Ga3Al2As5 in Imm2, (100) surface, 8.1 Å film
functional: HSE06@PBE
calculated Eg^dir: 1.753 eV
experimental value: Al0.40Ga0.60As (alloy, F-43m): band gap = 1.92 eV (film, 296 K, band-edge photoluminescence peak energy, composition by AES)

ordered WS0.5Se1.5 in Pmc21, freestanding sheet, 2-layer slab
functional: HSE06@PBE
calculated Eg^dir: 1.803 eV

TiZrP2Cl2 in Pm, freestanding sheet, 1 layer thick
functional: HSE
calculated Eg^dir: 2.492 eV

rock salt lithium chloride(001) in Fm-3m, t_film = 12.9 Å
functional: HSE
calculated Eg^dir: 7.095 eV
experimental value: bulk LiCl (Fm-3m): band gap = 9.33 eV

Ni2ScLuSb2(11-20) in R3m, t_film = 8.6 Å
functional: GGA-PBEsol
remark: doubtful: the gap is so narrow that the bands may be crossed or inverted
calculated Eg^dir: 0.063 eV

PbO (lead(II) oxide) in Pmn21, freestanding sheet, 2-layer slab
functional: HSE06@PBE
calculated Eg^dir: 2.939 eV
experimental value: bulk PbO (P4/nmm): smallest direct gap = 2.84 eV (300 K, optical absorption)

In2TeSe in Cm, sheet, 1 layer
functional: r2SCAN+rVV10
calculated Eg^dir: 1.862 eV

SnGeS3 in P21/c, sheet, 1 layer
functional: r²SCAN
calculated Eg^dir: 2.146 eV
experimental value: bulk SnGeS3 (P21/c): band gap = 2.23 eV

SnPbO2 in P4mm, freestanding sheet, 2-layer slab
functional: LDA (VWN)
calculated Eg^dir: 1.262 eV

zinc-blende InP in F-43m, (110) surface, 12.6 Å film
functional: PBE0@PBE
calculated Eg^dir: 2.264 eV
experimental value: bulk InP (F-43m): band gap = 1.35 eV (300 K)

BP (boron phosphide) in P-6m2, freestanding sheet, 1 layer thick
functional: HSE06@PBE
calculated Eg^dir: 1.376 eV
experimental value: BP (F-43m): smallest direct gap = 4.25 eV (film, photo- and electroreflectance)

Bi2SSeTe in R3m, freestanding sheet, 1 layer thick
functional: PBE+D3(BJ)
calculated Eg^dir: 1.132 eV